crystal & symmetry & system & method & remark & result & expt. \\
\hline
β′-TaRu & - & +0.5% biaxial strain in the (100) plane & TM & - & volume 15.8 Å³/atom & unstrained TaRu (P4/mmm): volume = 15.96 Å³/atom (diffraction) \\
Al3GaSe6 & Cm & +3% biaxial strain in the (001) plane & r²SCAN & doubtful & mean electron mass 0.45 m_e & - \\
manganese silicide Mn$_{3}$Si & Pm$\bar{3}$n, No. 223 & at 6 GPa & PBEsol+DMFT & - & computed band gap 0.00 eV & Mn3Si (Fm-3m) at ambient pressure: band gap = 0 eV (a metal, no gap) \\
Fe7Sn & I4/mmm & - & r²SCAN & - & net moment 2.27 μB/atom & - \\
SrCaS$_{2}$O$_{8}$ & R$\bar{3}$, No. 148 & - & r²SCAN & - & volume 12.9 Å³/atom & - \\
intermetallic La$_{3}$PtPd$_{8}$ & R$\bar{3}$m, No. 166 & - & GGA-PBEsol & - & density of states within about 0.4 eV of the Fermi level 0.578 states/eV per atom; shear modulus (Hill average) 41.96 GPa; Young's modulus (Hill average) 114.4 GPa; elastic constant C11 210.7 GPa; elastic constant C12 121.3 GPa; elastic constant C13 92.92 GPa & - \\
intermetallic UIn & P4/mmm, No. 123 & - & HSE & doubtful: it relaxed to a cell whose proportions differ from the given one's by over 8% & density of states within about 0.2 eV of the Fermi level 0.846 states/eV per atom; spin polarisation near the Fermi level 31.30 %; largest spin moment on one atom 2.671 μB & - \\
thallium zinc fluoride Tl$_{2}$ZnF$_{4}$ & I4/mmm, No. 139 & +1% biaxial strain in the (001) plane & HSE & - & computed band gap 4.95 eV & - \\
intermetallic Pd$_{6}$NiAg & P4/mmm, No. 123 & - & MACE-MPA-0 (machine-learned potential) & - & volume 15.3 Å³/atom & - \\
BaCaAsH & P63mc & on the lattice of BaCaPH & HSE & - & computed band gap 2.37 eV & - \\
molybdenum arsenide MoAs & Cmcm, No. 63 & - & r²SCAN & - & density of states within about 0.4 eV of the Fermi level 0.640 states/eV per atom; shear modulus (Hill average) 93.36 GPa; Young's modulus (Hill average) 240.8 GPa; Poisson's ratio (Hill average) 0.290; longitudinal speed of sound in a polycrystal 5.935 km/s; transverse speed of sound in a polycrystal 3.228 km/s & - \\
intermetallic Co$_{4}$PtAl$_{5}$ & P4/mmm, No. 123 & - & SG4 & - & density of states within about 0.2 eV of the Fermi level 0.355 states/eV per atom & - \\